Computed values

trigonal In₄Ga₂NSb₅ (P3m1) by vdW-DF-C09 -> DOS within ~0.4 eV of EF 0.144 states/eV per atom
tetragonal GaSc₄Al₂N₇ (I4mm), +1.5% biaxial strain in the (110) plane by DFT (PBE) -> conduction-band effective mass 0.24 m_e
tetragonal Na₂HgO₂ (I4/mmm) by DFT (LDA) -> conduction-band effective mass 0.59 m_e
In4P2NSb (Pmm2) by DFT (PBE) -> DOS within ~0.2 eV of EF 0.221 states/eV per atom
monoclinic Li₄InVO₆ (Cm), +1% biaxial strain in the (001) plane by DFT (PBEsol) -> unit cell dimension a 5.649 angstrom, unit-cell parameter b 10.03 angstrom, c-axis length 4.904 angstrom, ρ 3.459 g/cm3, average nearest-neighbour interatomic distance 1.812 angstrom, shortest O–neighbor distance in the first coordination shell 1.699 angstrom
rhombohedral CoNiAl₄ (R3̄m) by EAM (force field) -> mean atomic volume 17 Å³ per atom
W₂S₃Se, sheet, on the lattice of Re2S3Se by DFT (r2SCAN) (remark: doubtful) -> electron affinity χ 4.0 eV
rhombohedral Li₄AuInGe₂ (R3̄m), on the lattice of Li4AuInSn2 by revPBE -> calculated E_gap 0.0 eV
monoclinic W₃Mo₂ (C2/m) by DFT (PBEsol) -> mean atomic volume 16 Å³ per atom
hexagonal LaCrGe₃ (P6₃/mmc), -2% biaxial strain in the (0001) plane by r²SCAN+rVV10 -> net magnetization 0.4 μ_B/atom [observed: unstrained LaCrGe3 (hexagonal, P63/mmc): saturation moment per atom = 0.24 μB (magnetization)]
rutile-type ZrO₂, +2.4% biaxial strain in the (001) plane by hybrid DFT (HSE06) -> calculated direct gap Eg,dir 5.203 eV [observed: unstrained ZrO2 (monoclinic, P21/c): smallest direct gap = 5.3 eV (electron energy loss spectroscopy)]
1T-NiTe₂, +2% biaxial strain in the (0001) plane, other dimensions held by PBE+D3(BJ) -> lowest ω_opt(Γ) (< 0 if imaginary) 72.37 cm^-1
GeSe, sheet by DFT (PBE) -> ionization potential 4.6 eV
BaCoPtAs2 (I-4m2), on the lattice of BaCoNiAs2 by PW91 (remark: doubtful) -> net magnetization 0.2 μ_B/atom
YCI, sheet, +4.5% uniaxial strain in its plane, at right angles to a shortest lattice vector, other dimensions held by DFT (LDA) -> DOS within ~0.2 eV of EF 0.309 states/eV per atom, energy relative to the unstrained structure 9.617 meV atom⁻¹, uniaxial stress (tension positive) 2.998 N/m
monoclinic W₃MoSi₈ (C2/m), -1.5% uniaxial strain along [010] by DFT (PBEsol) -> longest Si–neighbour distance in the first coordination sphere 2.624 angstrom, mean ε_trans 0.300 %